Computed values

* BaWO4 in I41/amd: vdW-DF2 volume per atom 20.4 A^3/atom
* Ba2Ca2Zn2AsPBi2 in No. 8: HSE06 computed band gap 0.76 eV
* Tl4SiGeS10 in No. 1: MS0 (remark: doubtful: it includes the strain energy of another functional's geometry) ΔE_f -0.21 eV atom⁻¹
* RbLiAg2Te2 in P-3m1: PET-MAD-S 1.6 (machine-learned potential) lowest optical-branch frequency at the BZ center (negative for an imaginary mode) 16.36 cm-1
* Cu2ZnSiSSe3 in No. 8, Cm ordering, 67% unlike pairs: HSE06 volume per atom 20.6 A^3/atom
* Mo2Cr2C3 in No. 12: OFR2 density of states within about 0.2 eV of the Fermi energy 0.689 states/eV per atom
* YSc2InN4 in P2/m: PBEsol electron effective mass m* 0.26 m_e
* CsCrTe2 in No. 160: DD-r2SCANH computed band gap 1.08 eV
* C3Cl3N3 in No. 15, under 8 GPa: SevenNet-0+D3(BJ) (machine-learned potential) volume per atom 12.8 A^3/atom [experiment: C3Cl3N3 (Pmmn) at ambient pressure: volume 21.63 Å³/atom (diffraction)]
* UCu2Si2 in No. 129, +3% equibiaxial strain in (100): r2SCAN net magnetic moment μ 0.50 μ_B/atom [experiment: unstrained UCu2Si2 (I4/mmm): saturation moment per atom 0.35 μB (single crystal, 2 K, magnetisation)]
* ScAgSe2 in No. 156: r2SCAN ΔE_f -1.27 eV atom⁻¹
* CsNaZnS2 in C2/c: r2SCAN ΔE_f -1.24 eV atom⁻¹
* Nb2Co4Pt3 in P-3m1: HSE06 density of states within about 0.2 eV of the Fermi energy 0.326 states/eV per atom, near-E_F spin polarization 24.28 %, largest single-site spin moment (m_max) 2.081 μ_B
* Al2CuGeO5 in No. 156: r2SCAN+rVV10 density 4.936 g/cm³, mean NN distance 1.983 Å, lattice constant a 2.928 Å, lattice parameter c 12.24 Å, average Al-site bond length (3 nearest neighbors) 1.811 Å
* WSe2 (tungsten diselenide) in No. 166: rev-vdW-DF2 density of states within about 0.2 eV of the Fermi energy 0.337 states/eV per atom
* Ag2SnSiTe4 in No. 42: HSE06 (remark: doubtful) computed band gap 0.49 eV
* As4Te3S3 in Cm, -1.2% biaxial strain in the (001) plane: HSE06+D3 computed lowest direct bandgap 1.407 eV, elastic strain energy 1.806 meV per atom, average in-plane normal stress (+ tensile, − compressive) -0.816 GPa
* Al2InAs3 in No. 36, [001] axis strained uniaxially by +1.5%: PBEsol volume per atom 24.7 A^3/atom
* Al3PAs2 in No. 164: HSEsol density of states within about 0.2 eV of the Fermi energy 0.261 states/eV per atom
* W2Mo2NbCrC6 in Cm, -3.6% biaxial strain in the (001) plane, other dimensions held: HISS density of states within about 0.4 eV of the Fermi energy 0.201 states/eV per atom, elastic strain energy 88.58 meV per atom, average in-plane normal stress (+ tensile, − compressive) -42.76 GPa
* Ca2Rh3Zn in No. 166: r2SCAN ΔE_f -0.50 eV atom⁻¹
* C2INO in P-1: rev-vdW-DF2 electron effective mass m* 2.01 m_e
* CaZnBiSb in No. 139, -1% equibiaxial strain in (100): r2SCAN lattice parameter c 21.78 Å, density 6.807 g/cm³, mean NN distance 2.997 Å, minimum first-shell distance around Sb 2.762 Å, longest Sb bond length in the first coordination shell 2.787 Å, strain along the (100) plane normal 0.743 %
* Pt4Rh in I4/m: SevenNet-l3i5 (machine-learned potential) ΔE_f -0.02 eV atom⁻¹